Lattice constant a: theory against experiment

CsLaNb2O7 (P4/mmm). Calculations give 3.9 Å with DFT-r2SCAN, 3.926 Å with DFT-PBE and 3.879 Å with DFT-PBEsol. Experiment gives 3.908 Å (296 K, diffraction).

LaMnGe (P4/nmm). Calculations give 4.062 Å with DFT-PBEsol and 4.368 Å with DFT-r2SCAN. Experiment gives 4.254 Å.

LuRu3B2 (P6/mmm). Calculations give 5.44 Å with DFT-r2SCAN and 5.417 Å with DFT-PBEsol. Experiment gives 5.448 Å (powder X-ray diffraction), 5.454 Å (hexagonal CeCo3B2 type) and 5.439 Å (hexagonal CeCo3B2 type).

hexagonal CsVCl3 (P63/mmc). Calculations give 7.253 Å with DFT-r2SCAN. In the lab it is 7.228 Å (diffraction), 7.23 Å (hexagonal, CsNiCl3 type) and 7.187 Å (diffraction).

NdBi2O4Br (P4/mmm). Calculations give 3.968 Å with DFT-PBE and 3.917 Å with DFT-PBEsol. In the lab it is 3.928 Å (diffraction).

TbCoC (P42/mmc). Calculations give 3.569 Å with DFT-PBEsol. Measurements give 3.652 Å (X-ray diffraction).

Zr2InN (P63/mmc). Calculations give 3.292 Å with DFT-r2SCAN and 3.257 Å with DFT-PBEsol. Measurements give 3.27 Å (MAX phase).

YOI (P4/nmm). Calculations give 3.959 Å with rVV10, 3.914 Å with PBE+D3(BJ) and 3.922 Å with rev-vdW-DF2. In the lab it is 3.92 Å.

rock-salt NbC (Fm-3m). Calculations give 4.448 Å with DFT-PBEsol, 4.452 Å with PBE0, 4.483 Å with DFT-PBE, 4.482 Å with DFT-r2SCAN and 4.452 Å with DFT-HSE06. Measurements give 4.5 Å (fcc), 4.47 Å (fcc, 298 K) and 4.471 Å (NaCl type, powder, 301 K, X-ray diffraction).

Ti5Ge3 (P63/mcm). Calculations give 7.584 Å with DFT-PBE, 7.499 Å with DFT-PBEsol, 7.516 Å with DFT-HSE06, 7.509 Å with PBE0 and 7.55 Å with DFT-r2SCAN. Measurements give 7.56 Å (D8_8).

K2SnCl6 (Fm-3m). Calculations give 9.623 Å with DFT (LDA). Experiment gives 9.99 Å (K2PtCl6 type (J1_1)).

OsTe2 (Pa-3). Calculations give 6.393 Å with DFT-PBEsol, 6.389 Å with DFT-HSE06, 6.399 Å with PBE0, 6.469 Å with DFT-PBE and 6.376 Å with revPBE+D3. In the lab it is 6.38 Å (C2 (pyrite type), diffraction).

Sc7BCl12 (R-3). Calculations give 13.06 Å with DFT-r2SCAN. Experiment gives 13.014 Å (diffraction).

KNdSe2 (R-3m). Calculations give 4.283 Å with DFT-PBEsol. Experiment gives 4.313 Å (single crystal, 300 K, single-crystal X-ray diffraction).

Pr3Ni6Ga2 (Im-3m). Calculations give 9.086 Å with DFT-PBE. In the lab it is 9.046 Å (Ce3Ni6Si2 type).

TmFe4Al8 (I4/mmm). Calculations give 8.669 Å with DFT-PBE. Measurements give 8.695 Å (CeMn4Al8 type).